First-principles data

formula & symmetry & case & method & remark & result & lab value \\
\hline
Al3 Co2 & R3̄m, #166 & - & DFT (PBEsol) & - & B_0 137 GPa & - \\
Mo1 Ta4 W1 & - & (110) film, t ≈ 9 Å, outermost W atoms replaced with Cr & hybrid DFT (HSE06) & - & DOS near E_F (about ±0.2 eV) 0.605 states/eV per atom; spin polarization ratio near the Fermi energy -5.89 % & - \\
YGe2TaO8 & I-4 & neutral Li interstitial, 24-atom cell, from the pure elements & DFT (PBEsol) & - & formation energy 0.34 eV & - \\
Ba4 Ge2 O1 & P2₁/m, #11 & germanium-site aluminum (site 1 of 2), substituted fraction x = 1/8 & r²SCAN+SOC & doubtful: it includes the strain energy of another functional's geometry & substitutional energy 1.21 eV & - \\
Al3 Ir1(0001) surface & P6₃/mmc, #194 & thickness t = 3.9 Å & hybrid DFT (HSE06) & - & computed bandgap 0.00 eV & - \\
Cu3 Ga2 Mg1 & P6₃/mmc, #194 & magnesium-site cadmium, substituted fraction x = 1/6 & DFT (PBEsol) & - & DOS near E_F (about ±0.4 eV) 0.291 states/eV per atom & - \\
Ge1 Sc1 Se1 & P4/nmm, #129 & neutral selenium self-interstitial, 24 atoms per supercell & DFT (PBEsol) & - & DOS near E_F (about ±0.4 eV) 0.246 states/eV per atom & - \\
Cu2ZnSiSe4 & Pmn21 & As substituting for Si, 1 in 4 & DFT (PBEsol) & doubtful & substitutional energy 1.65 eV & - \\
Cu1 Fe2 Pd6 & Fmmm, #69 & - & DFT (r2SCAN) & - & DOS near E_F (about ±0.2 eV) 0.533 states/eV per atom; spin polarization ratio near the Fermi energy -55.39 %; shear modulus (VRH average) 56.07 GPa; E_VRH 152.1 GPa; largest on-site spin moment 3.531 Bohr magnetons; isotropic Poisson ratio (VRH) 0.356 & - \\
O1 Sc6 Sn2(1 1 1) surface & Fm3̄m, #225 & thickness t = 5.1 Å & DFT-LDA & doubtful: it includes the strain energy of another functional's geometry & γ_surf 1.48 J m-2 & - \\
HfO2 & Pca21 & H substituting for O (4-fold site), 1 in 16 & r²SCAN+D3(BJ) & - & substitutional energy 6.40 eV & - \\
Ti2Pt & I4/mmm & (100) surface, 6.3 Å film & MS-PBEl & - & work function φ 3.51 eV & - \\
Ba2 Ga1 Pt1(112̄0) surface & R3m, #160 & thickness t = 6.7 Å & HISS & - & computed bandgap 0.00 eV & - \\
F1 Hf9 N5 Zr3 & P1, #1 & two widely spaced dopants & DFT (r2SCAN) & doubtful: the reference from which the result counts may be unsound & defect–defect interaction energy (negative if attractive) 0.013 eV & - \\
In1 S3 Si1 & P3̄1m, #162 & sheet, number of layers: 2 & PET-MAD-S 1.6+D3(BJ) (machine-learned potential) & - & cleavage energy E_cl 0.33 J m-2 & - \\
As2 In3 P1(1 0 0) surface & Imm2, #44 & thickness t = 4.3 Å & hybrid DFT (HSE06) & - & IP 5.60 eV & - \\
InGaAs2 & - & (110) film, about 8 Å thick, with P for the outermost As & hybrid DFT (HSE06) & - & IP 5.55 eV & - \\
Au2 Cu3(0001) surface & R3̄m, #166 & thickness t = 10.7 Å & r²SCAN+rVV10 & - & γ_surf 1.67 J m-2 & Cu0.6Au0.4 (alloy): mean surface energy = 0.93 J/m² (1123 K) \\
TiSi3C4 & Amm2 & V substituting for Ti, 1 in 6 & PBE0-1/3 & - & computed HOMO-LUMO gap 3.057 eV; cell spin magnetic moment 1 Bohr magnetons; largest on-site spin moment 0.873 Bohr magnetons & - \\
antiferrodistortive strontium titanium trioxide & - & titanium-site magnesium, substituted fraction x = 1/8 & r²SCAN+D3(BJ)-ATM & - & computed largest gap near E_F 2.254 eV; computed HOMO-LUMO gap 0.000 eV & undoped SrTiO3 (I4/mcm): band gap = 3.2 eV (single crystal, 4.2 K, spectroscopic ellipsometry) \\
Au1 Pd8(1 0 0) surface & I4/mmm, #139 & thickness t = 12.4 Å & DFT (r2SCAN) & doubtful & DOS near E_F (about ±0.2 eV) 1.993 states/eV per atom & - \\
Al1 Ga1 P2 & C2/m, #12 & phosphorus-site germanium (next to 2 Al, 1 Ga and 1 P), substituted fraction x = 1/16 & OFR2 & doubtful: it includes the strain energy of another functional's geometry & substitutional energy 1.55 eV & - \\
Ag2 Ga2 S1 Te3 & C2, #5 & - & PBE0 & - & computed bandgap 1.97 eV & - \\
As2 In5 N2 Sb1(0 1 0) surface & Cm, #8 & thickness t = 4.0 Å & DFT (r2SCAN) & - & IP 5.42 eV & - \\
Pd13 Te3 & Fd3̄m, #227 & tellurium-site chlorine (site 2 of 2), substituted fraction x = 1/6 & hybrid DFT (HSE06) & - & DOS near E_F (about ±0.4 eV) 0.404 states/eV per atom & - \\
Pd1 S2 V1 & P6̄m2, #187 & - & hybrid DFT (HSE06) & - & DOS near E_F (about ±0.2 eV) 0.340 states/eV per atom; Fermi velocity averaged over the Fermi surface 4.462 10⁵ m/s & - \\
Be1 Hg1 Te5 Zn3(1 0 0) surface & Imm2, #44 & thickness t = 8.5 Å & hybrid DFT (HSE06) & - & electron affinity (EA) 3.41 eV & - \\
FeB-type zirconium monogermanide & - & zirconium-site tantalum, substituted fraction x = 1/16 & DFT (r2SCAN) & - & a 7.076 angstrom; lattice constant b 3.905 angstrom; cell parameter along the c axis 5.394 angstrom; ⟨d_NN⟩ (dopant site, 7-fold coordination) 2.792 angstrom; ΔV/V (per-atom volumes) -0.917 % & - \\
Cu1 Ti3 Zn2 & P4/mmm, #123 & neutral hydrogen at an interstitial site, 24 atoms per supercell & HISS & - & DOS near E_F (about ±0.4 eV) 0.663 states/eV per atom & - \\
CaYIr2Ga & Imm2 & - & hybrid DFT (HSE06) & - & DOS near E_F (about ±0.2 eV) 0.437 states/eV per atom & - \\
Al9 Mo3 Ti4 & P4/mmm, #123 & neutral vacant titanium site (site 2 of 3), 32-atom supercell, elemental reference states & DFT (PBEsol) & - & formation energy 1.98 eV & - \\
Cs1 La1 Te2 & P6₃/mmc, #194 & neutral vacant tellurium site, 32 atoms per supercell & r²SCAN+D4 & doubtful: the moment doesn't fit the electron count, so bands are partly filled on this k-mesh & cell spin magnetic moment 1.332 Bohr magnetons; largest on-site spin moment 0.109 Bohr magnetons & - \\